Q: What does HSE06+D3 give for Bi3O2S3 (space group No. 139) (2 GPa)?
A: The lattice parameter a is 3.894 Å, the cell parameter along the c axis is 41.92 Å, the calculated density is 7.891 g/cm³, the average nearest-neighbor distance is 2.381 Å, the minimum first-shell distance around O is 2.317 Å and the distance from oxygen to the furthest atom in its first coordination sphere is 2.318 Å.
In experiments on Bi3O2S3 (I4/mmm) at ambient pressure, a = 3.967, c = 41.285 Å (diffraction).

Q: What does r2SCAN give for AlRu9 (space group No. 187)?
A: The lattice parameter a is 2.724 Å, the cell parameter along the c axis is 21.13 Å, the calculated density is 11.46 g/cm³, the average nearest-neighbor distance is 2.630 Å, the minimum first-shell distance around Al is 2.613 Å and the distance from aluminum to the furthest atom in its first coordination sphere is 2.724 Å.

Q: What does HSE06 give for CoSb2-type iridium dinitride (-0.5% axial strain in the [010] direction)?
A: The lattice parameter a is 4.820 Å, the lattice constant b is 4.861 Å, the cell parameter along the c axis is 4.861 Å, the calculated density is 13.50 g/cm³, the average nearest-neighbor distance is 1.617 Å and the minimum first-shell distance around Ir is 2.028 Å.

Q: What does r2SCAN+D3(BJ) give for C6H6S6 (space group No. 14)?
A: The lattice parameter a is 8.032 Å, the lattice constant b is 6.023 Å, the cell parameter along the c axis is 10.15 Å, the calculated density is 1.882 g/cm³, the average nearest-neighbor distance is 1.314 Å and the β (conventional cell) is 103.6 degrees.
Experimentally, it has a = 8.111, b = 6.146, c = 10.242 Å (293 K, X-ray diffraction, on the paper's own axes).

Q: What does r2SCAN give for iron tetraboride (FeB4) (space group No. 58)?
A: The lattice parameter a is 4.515 Å, the lattice constant b is 5.254 Å, the cell parameter along the c axis is 3.001 Å, the calculated density is 4.623 g/cm³, the average nearest-neighbor distance is 1.755 Å and the minimum first-shell distance around Fe is 1.988 Å.
Measurements on it find a = 4.579, b = 5.298, c = 2.999 Å (orthorhombic Pnnm, single crystal X-ray diffraction, on the paper's own axes).

Q: What does r2SCAN+D3(BJ) give for KAs4N3O6 (space group P6/mmm)?
A: The lattice parameter a is 5.227 Å, the cell parameter along the c axis is 9.314 Å, the calculated density is 3.592 g/cm³ and the average nearest-neighbor distance is 1.755 Å.
Experiment gives KAs4N3O6 (P6/mmm) a = 5.242, c = 9.486 Å (single crystal, 45 K, synchrotron single-crystal X-ray diffraction).

Q: What does r2SCAN give for KLaO6Sn2 (space group No. 121) ((001) biaxial strain, ε = -2%)?
A: The lattice parameter a is 5.558 Å, the cell parameter along the c axis is 8.390 Å, the calculated density is 6.553 g/cm³, the average nearest-neighbor distance is 2.151 Å, the minimum first-shell distance around O is 2.027 Å and the distance from oxygen to the furthest atom in its first coordination sphere is 2.098 Å.

Task: estimate the r2SCAN result for SSn5Te4 (space group No. 44) ((100) biaxial strain, ε = -1.5%).
Answer: lattice parameter a 4.441 Å, lattice constant b 30.84 Å, cell parameter along the c axis 4.528 Å, calculated density 6.083 g/cm³, average nearest-neighbor distance 2.961 Å and minimum first-shell distance around Sn 2.761 Å

Task: estimate the r2SCAN result for MnP-type molybdenum monoarsenide (space group No. 62) (-0.75% axial strain in the [010] direction).
Answer: lattice parameter a 6.052 Å, lattice constant b 3.355 Å, cell parameter along the c axis 6.385 Å, calculated density 8.755 g/cm³, average nearest-neighbor distance 2.538 Å and minimum first-shell distance around As 2.538 Å

Q: What does r2SCAN give for Bi2O9Si3 (space group No. 176)?
A: The lattice parameter a is 6.836 Å, the cell parameter along the c axis is 9.518 Å, the calculated density is 5.572 g/cm³, the average nearest-neighbor distance is 1.696 Å, the minimum first-shell distance around O is 1.614 Å and the distance from oxygen to the furthest atom in its first coordination sphere is 1.648 Å.

Q: What does r2SCAN give for TiVRh (space group P2/c) (at 20 GPa)?
A: The lattice parameter a is 5.922 Å, the lattice constant b is 5.957 Å, the cell parameter along the c axis is 9.426 Å, the calculated density is 8.506 g/cm³, the average nearest-neighbor distance is 2.485 Å and the minimum first-shell distance around Ti is 2.490 Å.

Task: estimate the r2SCAN result for La8SSb2SeTe4 (space group No. 12).
Answer: lattice parameter a 15.59 Å, lattice constant b 9.010 Å, cell parameter along the c axis 9.084 Å, calculated density 6.269 g/cm³, average nearest-neighbor distance 3.121 Å and β (conventional cell) 124.8 degrees

Task: estimate the PBEsol result for GeNi6Pt (space group No. 187) (ferromagnetic).
Answer: lattice parameter a 5.025 Å, cell parameter along the c axis 4.140 Å, calculated density 11.37 g/cm³ and average nearest-neighbor distance 2.488 Å

Task: estimate the r2SCAN result for Cu3P2O8 (space group P-1) (remark: not the ground state).
Answer: lattice parameter a 4.848 Å, lattice constant b 5.345 Å, cell parameter along the c axis 6.176 Å, calculated density 4.449 g/cm³ and average nearest-neighbor distance 1.629 Å
When Cu3P2O8 (P-1) is measured, a = 4.857, b = 5.292, c = 6.159 Å (powder X-ray diffraction, on the paper's own axes).

Task: estimate the r2SCAN result for Al2In3P5 (space group No. 166).
Answer: lattice parameter a 3.760 Å, cell parameter along the c axis 46.16 Å, calculated density 4.877 g/cm³ and average nearest-neighbor distance 2.621 Å

Task: estimate the PBEsol result for tetragonal tungstia (space group No. 130) (-0.75% axial strain in the [001] direction).
Answer: lattice parameter a 5.283 Å, cell parameter along the c axis 7.774 Å, calculated density 7.098 g/cm³, average nearest-neighbor distance 1.839 Å, minimum first-shell distance around O 1.776 Å and distance from oxygen to the furthest atom in its first coordination sphere 1.903 Å
In the lab, unstrained WO3 (P21/c) shows a density of 7.3 g/cm³. In the lab, unstrained WO3 (P4/ncc) shows a = 5.288, c = 7.863 Å (diffraction).

Q: What does HSE06 give for wolframite-type gallium orthotantalate?
A: The lattice parameter a is 4.596 Å, the lattice constant b is 5.572 Å, the cell parameter along the c axis is 4.963 Å, the calculated density is 8.221 g/cm³, the average nearest-neighbor distance is 1.927 Å and the β (conventional cell) is 90.40 degrees.
As measured, GaTaO4 (P2/c) has a = 4.592, b = 5.569, c = 4.965 Å (powder, Rietveld refinement, on the paper's own axes).

Task: estimate the rVV10 result for C3H9In (space group No. 86) (1.5 GPa).
Answer: lattice parameter a 12.50 Å, cell parameter along the c axis 5.943 Å, calculated density 2.287 g/cm³, average nearest-neighbor distance 1.179 Å, minimum first-shell distance around H 1.092 Å and distance from hydrogen to the furthest atom in its first coordination sphere 1.098 Å
Experiment gives C3H9In (P42/n) at ambient pressure a = 13.045, c = 6.278 Å (100 K, diffraction).

Task: estimate the HSE06 result for Br2CsNa (space group No. 129) ((001) biaxial strain, ε = +1.5%).
Answer: lattice parameter a 5.539 Å, cell parameter along the c axis 10.56 Å, calculated density 3.237 g/cm³, average nearest-neighbor distance 3.016 Å, minimum first-shell distance around Na 2.794 Å and distance from sodium to the furthest atom in its first coordination sphere 2.911 Å

Task: estimate the r2SCAN result for Ag2SiTe3 (space group Imm2).
Answer: lattice parameter a 4.365 Å, lattice constant b 13.08 Å, cell parameter along the c axis 6.403 Å, calculated density 5.694 g/cm³, average nearest-neighbor distance 2.611 Å and minimum first-shell distance around Te 2.496 Å

Task: estimate the r2SCAN result for Hg2S3TeZn2 (space group No. 8).
Answer: lattice parameter a 13.69 Å, lattice constant b 4.132 Å, cell parameter along the c axis 7.135 Å, calculated density 6.322 g/cm³, average nearest-neighbor distance 2.419 Å and β (conventional cell) 100.2 degrees

Q: What does HSE06+D3 give for MgAl2SnO6 (space group P-3m1)?
A: The lattice parameter a is 3.070 Å, the cell parameter along the c axis is 13.75 Å, the calculated density is 4.334 g/cm³, the average nearest-neighbor distance is 1.870 Å, the minimum first-shell distance around Mg is 2.086 Å and the distance from magnesium to the furthest atom in its first coordination sphere is 2.086 Å.

Q: What does r2SCAN+D3(BJ) give for Mo3NbSSe7 (space group No. 6)?
A: The lattice parameter a is 5.763 Å, the lattice constant b is 3.326 Å, the cell parameter along the c axis is 12.82 Å, the calculated density is 6.525 g/cm³, the average nearest-neighbor distance is 2.505 Å and the β (conventional cell) is 90.05 degrees.

Task: estimate the r2SCAN result for Cu16Rh4Ta3Ti (space group No. 215).
Answer: lattice parameter a 6.710 Å, calculated density 11.10 g/cm³, average nearest-neighbor distance 2.495 Å, minimum first-shell distance around Ta 2.782 Å and distance from tantalum to the furthest atom in its first coordination sphere 2.894 Å